When unstrained CdS (sphalerite, F-43m) is measured, the band gap is 2.42 eV (298 K).
Q: What does GLLB-SC give for cubic cadmium sulphide [F-43m] (+1.5% biaxial strain in the (110) plane, other dimensions held)?
A: The calculated smallest direct gap is 2.230 eV.

Task: estimate the GFN1-xTB (tight binding) result for ordered Ga0.4Al0.6P0.6As0.4 [R3m] (+2.25% uniaxial strain along [0001], other dimensions held).
Answer: strain energy 4.220 meV per atom and uniaxial stress σ (positive in tension) 2.680 GPa

Q: What does LDA give for Hf2Nb3N5 [P-6m2]?
A: The formation energy from the elements is -1.67 eV atom⁻¹.

Q: What does PET-OMat-S (machine-learned potential) give for LaLuO3 [P3m1] (+0.75% uniaxial strain along [11-20])?
A: The atomic volume is 14.7 Å³ per atom.

Q: What does PET-OMat-S (machine-learned potential) give for Cu6FeGeS8 [F-43m] (-2.4% biaxial strain in the (001) plane)?
A: The strain energy is 4.654 meV per atom and the average in-plane stress (σ_xx + σ_yy)/2 (tensile > 0) is -1.714 GPa.

Measurements on unstrained ZnBi (P63mc) find a volume of 33.44 Å³/atom (diffraction).
Q: What does GGA-PBEsol give for ZnBi [Pbca] (+1.6% biaxial strain in the (001) plane)?
A: The atomic volume is 26.7 Å³ per atom.

Q: What does GGA-PBE give for Rb2Au2I3Cl3 [Fmm2]?
A: The formation energy from the elements is -0.93 eV atom⁻¹.

Experiment gives HgI (I4/mmm) a volume of 35.39 Å³/atom (diffraction).
Q: What does rev-vdW-DF2 give for moschelite (HgI) [I4/mmm]?
A: The atomic volume is 35.6 Å³ per atom.

Task: estimate the GGA-PBE result for Au2PbPSb [Amm2].
Answer: DOS near E_F (about ±0.2 eV) 0.347 states/eV per atom

Experiment gives Ni (α) a density of 8.9 g/cm³ (293 K).
Q: What does GGA-PBEsol give for Ni [P63/mmc] (no spin)?
A: The a is 2.442 Å, the length of lattice vector c is 8.010 Å, the ρ is 9.424 g/cm3 and the avg. NN distance r_NN is 2.442 Å.

Q: What does GGA-PBE give for TiNbCu4 [F-43m]?
A: The DOS near E_F (about ±0.2 eV) is 1.661 states/eV per atom.

Task: estimate the PBE0+D3(BJ)-ATM result for ordered YSc0.5In0.5N2 [Cm] (+2% biaxial strain in the (001) plane).
Answer: calculated electronic band gap 2.72 eV

Experiment gives LiMgBi (F-43m) a band gap of 0.4 eV (antifluorite type).
Task: estimate the HSE06 result for half-Heusler LiMgBi.
Answer: calculated electronic band gap 1.09 eV

Q: What does SCAN give for KAlHf2O6 [P4/mmm] (remark: doubtful: it includes the strain energy of another functional's geometry)?
A: The formation energy from the elements is -2.73 eV atom⁻¹.

Experimentally, unstrained SiC (α, P63mc) has an electron mass of 0.6 m_e (averaged effective mass).
Task: estimate the GGA-PBEsol result for 24R-silicon carbide (-1% biaxial strain in the (0001) plane).
Answer: electron effective mass 0.47 m₀

As measured, GeTe (R3m) has a bulk modulus of 35 GPa (synchrotron powder XRD in a diamond anvil cell).
Task: estimate the PET-OMAD-S (machine-learned potential) result for cubic GeTe [Fm-3m].
Answer: bulk modulus 53 GPa

Q: What does GGA-PBEsol give for GeSi3 [Cm] (-0.5% uniaxial strain along [100])?
A: The atomic volume is 20.7 Å³ per atom.

Task: estimate the GGA-PBEsol result for A-type gadolinia (+2% biaxial strain in the (0001) plane) (remark: doubtful).
Answer: electron effective mass 3.08 m₀

Q: What does mBJ give for YCd2InO5 [P63/mmc]?
A: The calculated smallest direct gap is 2.695 eV.

Task: estimate the LDA result for CuZn2InSe4 [I-42m].
Answer: atomic volume 22.7 Å³ per atom

Q: What does GGA-PBEsol give for Rb2MnTe2 [Ibam] (at 2 GPa)?
A: The directionally averaged hole effective mass (harmonic mean) is 0.647 m₀ and the largest local spin magnetic moment μ_spin is 4.033 μB.

Task: estimate the PW91 result for HgIn2As2Br2 [C2] (+1.12% shear strain between [001] and [010]).
Answer: electron effective mass 0.23 m₀

Q: What does GGA-PBE give for Sr2NBr [R-3m]?
A: The formation energy from the elements is -1.33 eV atom⁻¹.

Task: estimate the GFN1-xTB (tight binding) result for Ge5Si3 [P3m1] (-3.6% uniaxial strain along [0001], other dimensions held).
Answer: strain energy 14.26 meV per atom and uniaxial stress σ (positive in tension) -5.582 GPa

Task: estimate the GGA-PBE result for W2MoN3 [P3m1] (+2% biaxial strain in the (0001) plane, other dimensions held).
Answer: DOS near E_F (about ±0.4 eV) 0.738 states/eV per atom and average in-plane stress (σ_xx + σ_yy)/2 (tensile > 0) 10.18 GPa

Q: What does GGA-PBE give for SrCaSn2O6 [P4/mmm]?
A: The formation energy from the elements is -2.12 eV atom⁻¹.

Task: estimate the GGA-PBEsol result for BaPb2As2O8 [P1].
Answer: electron effective mass 0.48 m₀

Q: What does Stillinger-Weber (force field) give for Cd3S2Se [Cm] (-1.5% biaxial strain in the (100) plane)?
A: The atomic volume is 25.2 Å³ per atom.

Task: estimate the CHGNet 0.3.0 (machine-learned potential) result for InGa4P5 [R3m] (at 0.5 GPa).
Answer: atomic volume 21.6 Å³ per atom

Task: estimate the GGA-PBEsol result for ordered Cd0.75Hg0.25S [Cmmm].
Answer: ρ 6.837 g/cm3, avg. NN distance r_NN 2.585 Å, a 7.860 Å, b 10.67 Å, length of lattice vector c 3.857 Å and average Hg-site bond length (2 nearest neighbors) 2.488 Å

Q: What does GGA-PBEsol give for Nb3ZrCN3 [Pm] (-1.2% biaxial strain in the (001) plane)?
A: The a is 5.194 Å, the b is 2.993 Å, the length of lattice vector c is 5.496 Å, the ρ is 8.239 g/cm3, the avg. NN distance r_NN is 2.185 Å and the shortest Zr–neighbor distance in the first coordination shell is 2.238 Å.

Q: What does GGA-PBE give for TaV2MoSe6 [R3] (+1.5% biaxial strain in the (0001) plane) (remark: doubtful)?
A: The a is 6.432 Å, the length of lattice vector c is 17.31 Å, the ρ is 6.847 g/cm3, the avg. NN distance r_NN is 2.557 Å, the shortest V–neighbor distance in the first coordination shell is 2.542 Å and the maximum distance from V to its first-shell neighbors is 2.858 Å.